How well do first-principles methods describe C6H10Ba2O12S2 (P21/m)?

Volume
- calculated, r²SCAN+rVV10: 11.24 Å³/atom
- expt.: 11.31 Å³/atom (295 K, diffraction)